DFT results

Compound; Symmetry; System; Method; Remark; Theoretical smallest direct gap [eV]; experimental value
zircon-type hafnium silicate; -; -3% uniaxial deformation along [110], cell otherwise fixed; RS-DDH+SOC; -; 8.809; -
HgZnSn₂Sb₄; I4̄, #82; +4.5% [110]/[001] shear strain; PBE0; doubtful: the k-mesh, or the interpolation on it, may be too coarse; 0.598; -
MgCdSe₂; P4̄m2, #115; biaxial ε∥ = -1.5%, (100) plane; HISS; -; 2.720; -
Li₂ThSnSe₄; P2/m, #10; biaxial ε∥ = -3%, (001) plane; DD-r2SCANH; -; 1.516; -
YSc₂In₂N₅; Imm2, #44; -; HISS+SOC; -; 2.978; -
MgZn5O6; P-3m1; -0.5% uniaxial strain along [0001]; WC; -; 1.312; -
Rb₂PbZnF₆; Fm3̄m, #225; in the Rb₂CdZnF₆ lattice; vdW-DF-cx; -; 4.904; -
wurtzite AlP; P63mc; at 3 GPa; HSE06; -; 3.357; AlP (F-43m) at ambient pressure: smallest direct gap 3.62 eV (experimental value from Madelung's handbook)